orthorhombic Cu2SiO3 in Cmc21 was studied in PBE (remark: without LO-TO splitting), where its highest-frequency Γ mode without LO–TO splitting equals 1007 cm-1. CsCl-type ZrRu was studied in r2SCAN (remark: without LO-TO splitting), where its highest-frequency Γ mode without LO–TO splitting equals 187 cm-1. Within PBE+D4, a nanosheet of gallium monoselenide (remark: without LO-TO splitting) is found to have a highest-frequency Γ mode without LO–TO splitting of 307 cm-1. Within PBEsol, a nanosheet of ordered W0.5Mo0.5Se2 (uniaxial strain of +2.4% parallel to the shortest primitive vector) (remark: without LO-TO splitting) is found to have a highest-frequency Γ mode without LO–TO splitting of 340 cm-1. Within SevenNet-l3i5 (machine-learned potential), D019 Ti3In in P63/mmc (remark: without LO-TO splitting) is found to have a highest-frequency Γ mode without LO–TO splitting of 219 cm-1. rhombohedral H2HfMoO6 in R-3 was studied in PET-MAD-S 1.6 (machine-learned potential) (remark: without LO-TO splitting), where its highest-frequency Γ mode without LO–TO splitting equals 1310 cm-1. Within r2SCAN, tetragonal HfTaB2 in P4/mmm (remark: without LO-TO splitting) is found to have a highest-frequency Γ mode without LO–TO splitting of 643 cm-1. Within PET-OMAD-S (machine-learned potential), orthorhombic NbWO5 in Pmc21 (remark: without LO-TO splitting) is found to have a highest-frequency Γ mode without LO–TO splitting of 926 cm-1. Within r2SCAN, orthorhombic Y2PF3 in Cmmm (2 GPa) (remark: without LO-TO splitting) is found to have a highest-frequency Γ mode without LO–TO splitting of 541 cm-1. Within PBEsol, alpha-zirconium in P63/mmc (-3.6% equibiaxial strain in (0001), other strain components zero) (remark: without LO-TO splitting) is found to have a highest-frequency Γ mode without LO–TO splitting of 197 cm-1. Within LDA, zinc-blende BP in F-43m (remark: without LO-TO splitting) is found to have a highest-frequency Γ mode without LO–TO splitting of 817 cm-1. As measured, BP (F-43m) has a highest zone-centre phonon of 794 cm⁻¹ (zinc blende, 300 K, Raman scattering). Within PBEsol, anatase titanium(IV) oxide (remark: without LO-TO splitting) is found to have a highest-frequency Γ mode without LO–TO splitting of 622 cm-1. When TiO2 (I41/amd) is measured, the highest zone-centre phonon is 639 cm⁻¹ (anatase, powder, Raman).